Calculated properties

| formula | space group | case | method | remark | result | experimental value |
|---|---|---|---|---|---|---|
| S1 Se1 Sr4 Te2 | Cmmm | - | PET-OMat-S (machine-learned potential) | - | compression modulus 36 GPa | - |
| Ba2 Hf1 O6 Zr1 | Fm-3m | - | hybrid DFT (HSE06) | - | computed bandgap energy 4.92 eV | - |
| As1 B4 N1 P2 | Cm | - | DFT (PBEsol) | - | shear sound speed (polycrystalline) 6.153 km/s; θD^el 924.0 K | - |
| Ca4 Cl1 I1 P2 | R-3m | - | hybrid DFT (HSE06) | - | compression modulus 36 GPa | - |
| As1 P1 | P-3m1 | at 6 GPa | r2SCAN+D4 | - | cell volume per atom 19.1 Å^3/atom | - |
| ordered GaP0.4Sb0.6 | R3m | - | DFT (PBEsol) | - | min. optical phonon freq. at Γ (imag. as negative) 35.32 cm^-1; isotropic average of the lattice thermal conductivity tensor at room temperature 14.96 W/mK; lattice contribution to the thermal conductivity normal to the c axis at room temperature 16.82 W/mK; average κL at room temperature (isotopically pure) 15.25 W/mK | - |
| Ca2 O4 Pd1 | Cmmm | - | DFT-LDA | - | static dielectric constant 10.3 | - |
| Mn4CP | I422 | - | hybrid DFT (HSE06) | doubtful: it relaxed to a cell whose proportions differ from the given one's by over 8%; without LO-TO splitting | highest Γ-point phonon frequency 397 cm^-1 | - |
| F6 K1 Pt1 | R-3 | - | DFT (r2SCAN) | - | unit-cell parameter a 7.372 Å; c-axis lattice parameter 7.283 Å; ρ 5.059 g/cm³; average nearest-neighbor distance 2.014 Å | a = 7.41 Å (single crystal, 100 K, single-crystal X-ray diffraction) |
| N4 Nb1 Ta1 Zr2 | Pmm2 | - | DFT (r2SCAN) | - | cell volume per atom 11.3 Å^3/atom | - |
| Ga2 Pd1 Rh1 Ti2 | P-6m2 | - | DFT (PBEsol) | - | density of states within about 0.2 eV of the Fermi energy 0.487 states/eV per atom; modulus of rigidity (Hill average) 54.63 GPa; Hill Young's modulus EH 148.1 GPa; C11 299.2 GPa; C12 144.5 GPa; C13 97.68 GPa | - |
| B2 N1 P1 | I-42d | -1.2% biaxial strain in the (001) plane | DFT (PBEsol) | - | cell volume per atom 8.3 Å^3/atom | - |
| As2 Ga1 In1 O8 | C2 | - | DFT (PBEsol) | doubtful: two programs disagree under PBEsol | Hill-averaged Poisson ratio 0.119 | - |
| Cu2ZnSiS4 | Pc | +2.4% biaxial strain in the (100) plane | DFT (r2SCAN) | - | unit-cell parameter a 6.113 Å; unit-cell parameter b 6.522 Å; c-axis lattice parameter 9.803 Å; ρ 3.934 g/cm³; average nearest-neighbor distance 2.215 Å; shortest Cu–neighbor distance in the first coordination shell 2.297 Å | Cu2ZnSiS4 (Pc): a = 6.134 Å (synchrotron powder X-ray diffraction, on the paper's own axes); unstrained Cu2ZnSiS4 (α, orthorhombic): density = 3.94 g/cm³ (experimental density) |
| Ni1 Ti4 Zn1 | P4/mmm | - | DFT (r2SCAN) | - | electrical resistivity at 300 K 46.1 micro-ohm cm | - |
| Cu1 S4 W1 | P2/c | - | DFT-LDA | - | computed bandgap energy 0.00 eV | - |